Calculated properties

## AlGa₂NAs₂ (space group Imm2), +2.25% [100] uniaxial strain
GAM results
lowest ω_opt(Γ) (< 0 if imaginary): 82.06 cm-1

## Au3Ge (space group Pm-3m)
r²SCAN results
theoretical band gap E_g: 0.00 eV

## CaMgPd2O6 (space group Amm2)
r2SCAN+D3(BJ) results
remark: doubtful
hole conductivity effective mass (directional harmonic mean): 2.364 m0

## ZrNiAgAl (space group P6̄m2)
PBEsol results
elastic stiffness coefficient c33: 262.2 GPa
elastic stiffness coefficient c44: 55.85 GPa
Poisson's ratio from the Hill-averaged bulk and shear moduli: 0.310
longitudinal acoustic velocity (polycrystalline average): 5.523 km/s
aggregate shear-wave velocity V_S: 2.897 km/s
elastic-constant Debye temperature T_D: 381.4 K

## Ba₂CaF₆ (space group Immm)
WC results
remark: doubtful
hole conductivity effective mass (directional harmonic mean): 4.118 m0

## GeSi4C4Sn (space group P3m1)
HSE06 results
mean atomic volume: 13.1 Å^3/atom

## In₂AlNSb₂ (space group P3m1)
HSEsol results
remark: without LO-TO splitting
highest Γ-point phonon frequency: 704 cm-1

## MnAu₂Ga (space group Fm3̄m), +1.2% [110] uniaxial strain
LDA results
net magnetization: 0.97 μ_B/atom

## Tl₂HgSiSe₄ (space group I4̄2m)
HSE06 results
theoretical band gap E_g: 1.45 eV

## RuAl2 (space group I4/mmm)
r²SCAN results
N(E) within ~0.4 eV of E_F: 0.174 states/eV per atom

## PbSi₇C₈ (space group F4̄3m)
PBEsol results
elastic stiffness coefficient c44: 194.4 GPa
Poisson's ratio from the Hill-averaged bulk and shear moduli: 0.195
longitudinal acoustic velocity (polycrystalline average): 9.345 km/s
aggregate shear-wave velocity V_S: 5.750 km/s
elastic-constant Debye temperature T_D: 845.0 K

## NaAlSeS (space group C2)
r²SCAN results
conduction-band effective mass: 0.27 m0

## Sc2AgGa3 (space group Pmm2), at 16 GPa
vdW-DF3-opt1 results
mean atomic volume: 15.4 Å^3/atom

## herzenbergite (SnS), -0.75% [010] uniaxial strain
HSE06 results
theoretical E_g (direct): 1.681 eV
energy difference ΔE with respect to the unstrained lattice: 0.208 meV atom⁻¹
uniaxial normal stress (compression negative): -0.355 GPa
experimental value: unstrained SnS (Pnma): smallest direct gap = 1.23 eV (20 K, photoreflectance)

## PtRh3 (space group Cmmm), on the lattice of PtPd3
PET-OMAD-S (machine-learned potential) results
lowest ω_opt(Γ) (< 0 if imaginary): 113.3 cm-1

## CaAgSi₃ (space group I4mm)
SevenNet-0 (machine-learned potential) results
remark: doubtful: it relaxed to a cell whose proportions differ from the given one's by over 8%
lowest ω_opt(Γ) (< 0 if imaginary): -53.26 cm-1

## Al₂NP (space group Pmn2₁)
PET-MAD-S 1.6 (machine-learned potential) results
B_0: 127 GPa

## HgPb2Br4 (space group C2/m)
rev-vdW-DF2 results
conduction-band effective mass: 0.25 m0

## PdSn₂ (space group Fm3̄m)
LDA results
B_0: 101 GPa

## Sr2PdO4 (space group Cmmm)
vdW-DF3-opt1 results
conduction-band effective mass: 1.63 m0

## Mo2CoB2 (space group Immm), +1% biaxial strain in the (001) plane, other dimensions held
rev-vdW-DF2 results
N(E) within ~0.2 eV of E_F: 0.546 states/eV per atom

## ordered Cd₀.₃₇₅Zn₀.₆₂₅S (space group P3m1)
PET-OMat-S (machine-learned potential) results
B_0: 61 GPa

## hcp Rh (space group P6₃/mmc), 4 GPa
r2SCAN+rVV10 results
mean atomic volume: 13.5 Å^3/atom
experimental value: Rh (Fm-3m) at ambient pressure: volume = 13.75 Å³/atom (diffraction)

## Rb₄AgH₅ (space group R3̄m)
PBEsol results
lowest ω_opt(Γ) (< 0 if imaginary): -475.4 cm-1
ε_∞ (isotropic average): 5.326
mean long-wavelength refractive index: 2.308

## MgHg3RhNi (space group C2/m)
MACE-MPA-0 (machine-learned potential) results
remark: without LO-TO splitting
highest Γ-point phonon frequency: 263 cm-1

## ordered GaTe₀.₅S₀.₅ (space group P6₃mc), (0001) plane strained biaxially by +2.4%
MACE-MPA-0+D3(BJ) (machine-learned potential) results
remark: without LO-TO splitting
highest Γ-point phonon frequency: 275 cm-1

## ordered Sr₀.₅Ca₀.₅Sn₂Se₃ (space group C2/m)
rMS-RPBEl results
heat of formation: -0.88 eV atom⁻¹

## LuZrRu2 (space group Fm-3m)
PET-OMAD-S (machine-learned potential) results
shear modulus (VRH average): 67.66 GPa
Young's modulus E in the Hill approximation: 177.9 GPa
highest Gamma-point phonon wavenumber of the calculated cell: 179.9 cm-1
LuRu–ZrRu mixing energy (Pm3̄m endmembers as reference): -18.57 meV atom⁻¹
Poisson's ratio from the Hill-averaged bulk and shear moduli: 0.315
longitudinal acoustic velocity (polycrystalline average): 4.704 km/s

## GePTe₃ (space group R3̄), +3% biaxial (0001) strain at constant perpendicular cell length
rVV10 results
lowest ω_opt(Γ) (< 0 if imaginary): 35.09 cm-1

## w-BN (space group P6₃mc)
PBEsol results
mean atomic volume: 5.9 Å^3/atom
experimental value: BN (F-43m): volume = 5.91 Å³/atom (diffraction)

## Hf₂Pb (space group Cmcm), lattice fixed to that of Ti₂Pb
LAK results
theoretical band gap E_g: 0.00 eV

## LaNiBi₂ (space group P4/nmm), lattice fixed to that of LaPdBi₂
r²SCAN results
remark: without LO-TO splitting
highest Γ-point phonon frequency: 144 cm-1